Simulation summary

Q: What does DD-RSH-CAM give for sodium aluminum hydride (NaAlH₄) in Cmcm (at the lattice parameters of NaGaH₄)?
A: The calculated minimum vertical band gap is 8.119 eV.

Task: estimate the GLLB-SC result for α-GeTe (-0.8% (10-10) biaxial strain).
Answer: calculated minimum vertical band gap 1.059 eV

Task: estimate the revPBE0 result for α-CuInSe₂.
Answer: calculated minimum vertical band gap 1.428 eV
In the lab, it shows a band gap of 1.05 eV (chalcopyrite).

Q: What does DFT-PBEsol give for ordered Ba₀.₅Sr₀.₅Pb₂Te₃ in C2/m (under uniaxial strain of -3.6% in the [010] direction)?
A: The calculated minimum vertical band gap is 1.288 eV.

Q: What does DFT-PBEsol give for potassium rubidium scandium selenide (K₂RbSc₃Se₆) in Cm?
A: The calculated minimum vertical band gap is 1.895 eV.

Task: estimate the DFT-HSE06 result for r-BN (ε_biax = +2% in the (0001) plane, all other strains zero).
Answer: calculated minimum vertical band gap 5.944 eV
Measurements on BN (hexagonal (h-BN), P63/mmc) find a smallest direct gap of 6.4 eV (film, 300 K, photocurrent spectroscopy).

Q: What does DFT-HSE06 give for yttrium scandium indium nitride (YScIn₂N₄) in P4/mmm?
A: The calculated minimum vertical band gap is 1.182 eV, the VRH shear modulus G is 122.1 GPa, the Hill-averaged Young's modulus is 300.8 GPa, the C11 is 325.3 GPa, the C12 is 118.4 GPa and the C13 is 120.4 GPa.

Q: What does HSE12s give for tetragonal YNbO₄ in I4₁/a?
A: The calculated minimum vertical band gap is 5.894 eV.
Experimentally, YNbO4 (C2/c) has a band gap of 4.1 eV.

Q: What does PBEsol+D3 give for SrLa2Se4 in Fd-3m?
A: The calculated minimum vertical band gap is 2.305 eV.

Q: What does WC give for lanthanum zirconium bismuth oxide (LaZrBiO₆) in P312?
A: The calculated minimum vertical band gap is 1.832 eV.

Q: What does DFT-HSE06 give for indium gallium aluminum nitride (In₃GaAl₂N₆) in P3m1 (-1.2% (0001) biaxial strain)?
A: The calculated minimum vertical band gap is 1.560 eV, the strain energy per atom is 3.978 meV per atom and the average of the two in-plane principal stresses (tension taken as positive) is -4.148 GPa.

Task: estimate the r2SCAN+D4 result for ordered BiSbS₀.₅Se₀.₅Te₂ in Cm.
Answer: calculated minimum vertical band gap 0.644 eV

Task: estimate the vdW-DF2 result for KSnHI₂ in P2₁/m (at the lattice parameters of KSnFI₂).
Answer: calculated minimum vertical band gap 2.268 eV

Q: What does DFT-PBEsol give for strontium tin telluride (SrSn₅Te₆) in C2/m?
A: The calculated minimum vertical band gap is 0.310 eV.

Q: What does DFT-PBEsol give for ordered Cs₁.₅Li₁.₅P in R-3m?
A: The calculated minimum vertical band gap is 1.651 eV.

Task: estimate the HSE12 result for Cs2La2SSe3 in P3m1 (+1.5% biaxial strain in the (0001) plane, other dimensions held).
Answer: calculated minimum vertical band gap 3.734 eV

Q: What does GW (G0W0 from HSE06) give for cubic BaZrO₃ in Pm-3m (under uniaxial strain of +2% in the [001] direction)?
A: The calculated minimum vertical band gap is 5.395 eV.
Experimentally, unstrained BaZrO3 (cubic perovskite, Pm-3m) has a smallest direct gap of 5.3 eV (Gamma-Gamma).

Q: What does TASK give for FrAu2CuSe2 in C2/m (on the lattice of FrAu2CuS2)?
A: The calculated minimum vertical band gap is 2.505 eV.

Task: estimate the DD-r2SCANH result for SrZn2F6 in C2/m (+2.4% biaxial strain in the (001) plane, other dimensions held).
Answer: calculated minimum vertical band gap 10.89 eV

Q: What does DFT-HSE06 give for K3NaSe4O10 in Pm (on the lattice of K3NaS4O10)?
A: The calculated minimum vertical band gap is 3.165 eV.

Q: What does DFT (LDA) give for Mg4Al3GaAs4O4 in P1?
A: The calculated minimum vertical band gap is 1.167 eV.

Task: estimate the r2SCAN+rVV10 result for ordered Mg₀.₄Cd₀.₆Se in I-4m2 (-0.5% (001) biaxial strain).
Answer: calculated minimum vertical band gap 1.779 eV

Task: estimate the DFT-HSE06 result for ordered Mg₀.₅Zn₀.₅S in R3m (-4.5% (0001) biaxial strain).
Answer: calculated minimum vertical band gap 3.712 eV

Task: estimate the GW (G0W0 from r2SCAN) result for SnSiO4 in Cmmm (-4.5% biaxial strain in the (001) plane).
Answer: calculated minimum vertical band gap 5.569 eV

Q: What does evGW0@PBEsol give for Li₂SiS₃ in Cmc2₁ (at 4 GPa)?
A: The calculated minimum vertical band gap is 5.139 eV.

Q: What does DFT (LDA) give for Cs4AuCuAs2 in C2/m (-1.5% uniaxial strain along [100])?
A: The calculated minimum vertical band gap is 0.895 eV.

Task: estimate the DD-RSH-CAM result for chalcopyrite ZnSiN₂.
Answer: calculated minimum vertical band gap 5.557 eV

Task: estimate the DFT-PBEsol result for Hf2SnSSe5 in P3m1.
Answer: calculated minimum vertical band gap 1.036 eV

Task: estimate the DD-r2SCANH result for beryllium zinc selenide (BeZnSe₂) in Pmc2₁.
Answer: calculated minimum vertical band gap 3.901 eV

Task: estimate the DFT-HSE06 result for Ag2InBiCl6 in R3 (on the lattice of Na2InBiCl6).
Answer: calculated minimum vertical band gap 3.803 eV

Q: What does DFT (LDA) give for ordered GaP₀.₇₅As₀.₂₅ in P3m1?
A: The calculated minimum vertical band gap is 0.918 eV.

Task: estimate the DFT-HSE06 result for thortveitite-type Sc₂Ge₂O₇.
Answer: calculated minimum vertical band gap 6.402 eV